Computed values

| crystal | space group | case | theory | result | observed |
|---|---|---|---|---|---|
| La2IrAu | P2_1/m, no. 11 | - | r²SCAN | interband contribution to ε_2 at 0.5 eV 52; interband contribution to ε_2 at 0.75 eV 25; interband contribution to ε_2 at 1 eV 16; interband contribution to ε_2 at 1.25 eV 12; interband contribution to ε_2 at 1.5 eV 11; interband contribution to ε_2 at 2 eV 17 | - |
| Sr2Pt4Ga3Bi | P-4m2, no. 115 | - | r²SCAN | interband contribution to ε_2 at 0.5 eV 88; interband contribution to ε_2 at 0.75 eV 54; interband contribution to ε_2 at 1 eV 37; interband contribution to ε_2 at 1.25 eV 28; interband contribution to ε_2 at 1.5 eV 25; interband contribution to ε_2 at 2 eV 16 | - |
| La6Ir2In | C2/m, no. 12 | - | r²SCAN | density of states at the Fermi level with spin-orbit coupling 0.72 per eV per atom | - |
| RbNaSO4 | P21/m | - | r²SCAN | electron effective mass at 7° from [101] 0.50 m0; electron effective mass perpendicular to that direction 0.51 m0 | - |
| HfTiNb3 | Cmcm, no. 63 | - | r²SCAN | minimum titanium–niobium bond distance d_min 2.81 Å; shortest Nb–Nb bond length 2.82 Å; minimum hafnium–niobium bond distance d_min 2.89 Å | - |
| MgZrTi2C | P4/mmm | - | r²SCAN | CIE 1976 lightness 75; CIELAB a* 4; CIE b* -1; CIE 1976 a,b chroma 4 | - |
| Ga2UBr8 | C2/m, no. 12 | - | r2SCAN+rVV10 | conduction-band effective mass at 16° from the normal to the (001) plane 4.8 m0; electron effective mass m_e* along the b direction 14 m0; electron effective mass at 16° from the a axis 29 m0 | - |
| PdAu2Zn8 | Imm2 | - | r²SCAN | real permittivity ε′ at 633 nm -15; imaginary part of the relative permittivity at 633 nm 23 | - |
| MgZr4Ag | P4/mmm, no. 123 | - | r²SCAN | interband contribution to ε_2 at 3 eV 15; interband contribution to ε_2 at 5 eV 6.1 | - |
| HfTi2Al | Cmcm, no. 63 | - | r²SCAN | free-carrier plasma frequency 1.48 eV; RMS Fermi velocity 2.26 ×10⁵ m/s; ρ_0λ product 56.0 ×10⁻¹⁶ Ω m²; lowest Drude plasma frequency 1.33 eV; max. plasma freq. 1.65 eV; ρλ product along the best axis 44.3 ×10⁻¹⁶ Ω m² | - |
| Hf4Al11Si | Pmmm, no. 47 | - | r²SCAN | real permittivity ε′ at 633 nm -0.12; imaginary part of the relative permittivity at 633 nm 33 | - |
| BiSb2Te3 | P-3m1, no. 164 | - | r2SCAN+rVV10 | compression modulus 33 GPa | - |
| VRh4Zn3 | Pmmm | - | r²SCAN | free-carrier plasma frequency 3.49 eV; RMS Fermi velocity 3.63 ×10⁵ m/s; ρ_0λ product 16.4 ×10⁻¹⁶ Ω m²; lowest Drude plasma frequency 2.73 eV; max. plasma freq. 4.05 eV; ρλ product along the best axis 12.9 ×10⁻¹⁶ Ω m² | - |
| NiVF6 | P-1, no. 2 | - | GW (G0W0@r2SCAN) | theoretical smallest direct gap 2.86 eV; theoretical E_g^SOC 2.84 eV; QP weight at the VBM 0.68; quasiparticle residue at the bottom of the conduction band 0.67 | - |
| YSc2AgO | P4/mmm, no. 123 | - | r²SCAN | compression modulus 100 GPa | - |
| ScNb3S6 | P6_322, no. 182 | - | r²SCAN | formation energy from the elements -1.6 eV/atom | - |
| La3Zn4Ge4 | C2/m, no. 12 | - | r²SCAN | CIE 1976 lightness 76; CIELAB a* 0.00; CIE b* -1; CIE 1976 a,b chroma 1 | - |
| Pt2ZnIn2 | P-3m1, no. 164 | - | r²SCAN | mean Bader effective charge Q_B of Pt -1.05 e; mean Bader effective charge Q_B of Zn 0.57 e; mean Bader effective charge Q_B of In 0.76 e | - |
| Pd5Cu3 | Cmmm, no. 65 | - | r²SCAN | Fermi-level DOS projected onto Pd 4d orbitals (per eV per Pd atom) 1.08; Fermi-level DOS projected onto Cu 3d orbitals (per eV per Cu atom) 0.27 | - |
| K5AtO6 | C2/m, no. 12 | - | r2SCAN+SOC | spin-splitting energy ΔE (VB) 0.00 meV; coefficient α of the SOC-induced valence-band spin splitting 0.00 eV Å; spin-orbit-induced spin splitting in the conduction band 0.00 meV; spin-splitting coefficient α_CB 0.00 eV Å | - |
| Sm2(SeO3)3 | P-1 | - | r²SCAN | B/G 1.62; v_l 3.81 km/s; shear-wave speed c_s 2.22 km/s; average sound velocity 2.46 km/s; θ_D 296 K; κ_L,min 0.75 W/(m K) | - |
| AgCrSe2 | R3m | - | r²SCAN | hydrostatic pressure coefficient of the energy gap 1.2 meV/GPa; theoretical ∂E_g/∂(ln V) -0.08 eV; theoretical volume deformation potential of the minimum direct band gap -0.33 eV; logarithmic derivative of the magnetic moment with respect to volume 0.55; B 69.5 GPa | bulk modulus 57.8 GPa (roughly, at room temperature, from ultrasonic speeds of sound) |
| Rb2TlYCl6 | P2_1/c, no. 14 | - | r2SCAN+rVV10 | m*_DOS (electrons) 1.1 m0; conduction band effective density of states N_c at 300 K 2.9e+19 cm^-3; CB1–CB2 separation 0.03 eV; hole effective mass 2.2 m0; density-of-states mass m_d* for holes 3.8 m0; effective valence band density of states (300 K) 1.8e+20 cm^-3 | - |
| Bi2CoSbO8 | Cmmm, no. 65 | Sb-121 Mossbauer data | r²SCAN | Sb isomer shift δ (vs. InSb) 7.06 mm/s; Sb Mössbauer quadrupole coupling constant e²qQ 2.77 mm/s; V_zz(Sb) -6.32 ×10²¹ V/m²; Sb quadrupolar asymmetry parameter η_Q 0.23 | - |
| C11H10Br2O2 | P-1, no. 2 | - | r2SCAN+rVV10 shifted to the HSE06 gap | static refractive index n(0) 1.77; ε_inf 3.15; index of refraction at 589 nm 1.81; long-wavelength birefringence 0.263; birefringence Δn at 589 nm 0.293; constringence 29 | - |
| Hf6CO | C2/m | - | r²SCAN | N(E_F) 0.52 per eV per atom | - |
| RbCaCuH4 | P2_1/m, no. 11 | - | r2SCAN shifted to the HSE06 gap | refractive index at 589 nm nearly normal to the ab plane 1.94; RI at 589 nm (along b) 2.00; index of refraction at 8° to the a-axis for a wavelength of 589 nm 2.01 | - |
| K5IrO6 | C2/m, no. 12 | - | r2SCAN shifted to the HSE06 gap | principal refractive index at 589 nm (axis inclined 40° to c) 1.57; index of refraction at 589 nm along a principal axis tilted 38° from b 2.13; index of refraction at 45° to the a-axis for a wavelength of 589 nm 2.44 | - |
| Hf2CuSi4 | Cmcm | - | r²SCAN | free-carrier plasma frequency 3.53 eV; RMS Fermi velocity 5.52 ×10⁵ m/s; ρ_0λ product 23.3 ×10⁻¹⁶ Ω m²; lowest Drude plasma frequency 2.16 eV; max. plasma freq. 4.25 eV; ρλ product along the best axis 16.6 ×10⁻¹⁶ Ω m² | - |
| 3R-molybdenum(IV) selenide | - | - | r2SCAN+rVV10 | hydrostatic pressure coefficient of the energy gap -95.6 meV/GPa; theoretical ∂E_g/∂(ln V) 3.55 eV; theoretical volume deformation potential of the minimum direct band gap -0.89 eV; B 37.1 GPa | MoSe2 (P63/mmc): bulk modulus 45.7 GPa |
| CaMn2C2 | I4/mmm, no. 139 | - | r²SCAN | interband contribution to ε_2 at 0.5 eV 23; interband contribution to ε_2 at 0.75 eV 19; interband contribution to ε_2 at 1 eV 13; interband contribution to ε_2 at 1.25 eV 16; interband contribution to ε_2 at 1.5 eV 13; interband contribution to ε_2 at 2 eV 12 | - |
| Ca2Ru2CAs2 | C2/m, no. 12 | - | r²SCAN | mean atoms-in-molecules (AIM) basin volume for Ca 13.5 Å³; mean atoms-in-molecules (AIM) basin volume for Ru 18.8 Å³; mean atoms-in-molecules (AIM) basin volume for C 13.8 Å³; mean atoms-in-molecules (AIM) basin volume for As 25.1 Å³ | - |